Computed values

According to DFT (LDA), potassium hexabromoselenate(IV) (K2SeBr6) [Fm-3m, No. 225] has an average volume per atom of 29.0 Å³/atom. Experiment gives it a volume of 30.91 Å³/atom (diffraction).
At the AM05 level, antiperovskite CInLa3 shows an average volume per atom of 27.8 Å³/atom.
At the revTPSS level, PtCu3 [Pm-3m] (at 2.5 GPa) shows an average volume per atom of 12.2 Å³/atom.
At the MACE-MPA-0 (machine-learned potential) level, O4PbRu [P-421m, No. 113] shows an average volume per atom of 13.0 Å³/atom.
At the SevenNet-l3i5 (machine-learned potential) level, B2Rh6Sn5 [P-62m, No. 189] (+0.8% uniaxial strain along [11-20]) shows an average volume per atom of 16.8 Å³/atom. In the lab, unstrained B2Rh6Sn5 (P-62m) shows a volume of 15.92 Å³/atom (diffraction).
At the MACE-MPA-0 (machine-learned potential) level, CoIrSi2 [P21, No. 4] (-1.2% uniaxial strain along [001]) shows an average volume per atom of 12.1 Å³/atom.
At the DFT-r2SCAN level, LiCO2 [P21/c] shows an average volume per atom of 9.2 Å³/atom.
At the DFT-PBE level, CuO2Zn [Cm, No. 8] shows an average volume per atom of 12.1 Å³/atom.
At the PET-OMAD-S (machine-learned potential) level, WMo3N4 [P-3m1] (+2% biaxial strain in the (0001) plane) shows an average volume per atom of 10.1 Å³/atom.
According to vdW-DF2, Na3As-type trilithium phosphide has an average volume per atom of 15.5 Å³/atom. Experiment gives it a volume of 14.63 Å³/atom (167 K, diffraction).
At the rev-vdW-DF2 level, AlBN2 [C2/m, No. 12] shows an average volume per atom of 10.9 Å³/atom.
At the PET-OMAD-S (machine-learned potential) level, N6NbTa4V [P-6, No. 174] shows an average volume per atom of 10.9 Å³/atom.
At the DFT-PBEsol level, NiRu2 [P4/nmm, No. 129] (+1% biaxial strain in the (100) plane) shows an average volume per atom of 12.6 Å³/atom.
According to DFT-PBEsol, HfSn3O8 [Cmmm] (at 1.5 GPa) has an average volume per atom of 10.8 Å³/atom.
According to DFT-PBE, CNNb2 [P4/mmm, No. 123] has an average volume per atom of 11.0 Å³/atom.
According to DFT-PBEsol, RuTiS4 [Cmmm] (at 10 GPa) has an average volume per atom of 16.7 Å³/atom.